Computed values

With G₀W₀@r²SCAN, we obtain for scheelite-type SrMoO4 in I41/a (on the r2SCAN structure) a computed minimum direct band gap of 6.23 eV.

Calculations on Ba5(BO3)3F in Pnma with hybrid DFT (HSE06) yield a computed minimum direct band gap of 5.60 eV. When Ba5(BO3)3F (Pnma) is measured, the optical gap is 5.42 eV (orthorhombic, Sr5(BO3)3F type, single crystal, 80 K, optical absorption).

Calculations on Nd4InSbS9 in P43212 (on the r2SCAN structure) with r²SCANh (remark: 4f levels left out) yield a computed minimum direct band gap of 3.18 eV.

Calculations on NaCl-type cesium fluoride with hybrid DFT (HSE06) yield a computed minimum direct band gap of 7.52 eV.

Calculations on cubic calcium fluoride with optB86b-vdW yield a computed minimum direct band gap of 7.54 eV. Measurements on CaF2 (Fm-3m) find a smallest direct gap of 11.7 eV (fluorite, single crystal, Γ15-Γ1 interband transition, above exciton peak, reflection spectra).

With r²SCANh, we obtain for B4 Be4 Na2 O11 in P1 (on the r2SCAN structure) a computed minimum direct band gap of 6.55 eV.

With r²SCAN0, we obtain for pyrochlore Sn2Ta2O7 a computed minimum direct band gap of 3.33 eV.

Calculations on Ag7PbP3S12 in P21/c with r²SCAN, corrected for spin-orbit coupling yield a computed minimum direct band gap of 1.75 eV.